compound  symmetry  case  experimental value  method  remark  computed electronic band gap [eV]
La2SbF2Cl  P4mm  on the lattice of La2AsF2Cl  -  HSE06  -  0.49
RuPt  P-6m2  +3% biaxial strain in the (11-20) plane, other dimensions held  -  LDA  -  0.00
InGaAsP  Pmm2  -  -  HSE06  -  1.16
TiTaNb5N7  I4mm  +3.6% shear strain between [001] and [100]  -  GGA-PBE  -  0.00
vacancy-ordered double perovskite Cs2SnCl6  -  -1.2% (001) biaxial strain  unstrained Cs2SnCl6 (vacancy-ordered double perovskite, Fm-3m): band gap 3.9 eV  r2SCANh  -  3.90
θ-Al2O3  C2/m, monoclinic  +1.6% (001) biaxial strain  unstrained Al2O3 (θ, C2/m): band gap 7.4 eV  GGA-PBE  -  4.24
diamond (C)  -  -  band gap 5.4 eV (diamond, 298 K)  HSE06  -  5.28
TaNbO5  P2/m, monoclinic  +2.25% shear, axes [010] and [100]  -  HSE06@PBE  doubtful: the cells may differ in a second way, such as a distortion that only some of them made, so their differences needn't come from the stated change  3.85
ordered CdS0.8Se0.2  Cm, monoclinic  +1% (010) biaxial strain  -  GGA-PBEsol  -  0.75
Ta2O5  Cmmm, orthorhombic  -0.5% (010) biaxial strain  unstrained Ta2O5 (phase not stated): band gap 3.9 eV  HSE06@PBE  -  4.05
LaCo2BiO6  R32, rhombohedral  at the lattice parameters of LaTi2BiO6  -  HSE06  -  0.00
wurtzite InAs  P63mc  -  InAs (wurtzite, P63mc): band gap 0.48 eV (nanostructure, 10 K, polarized photocurrent spectroscopy)  r²SCAN  -  0.19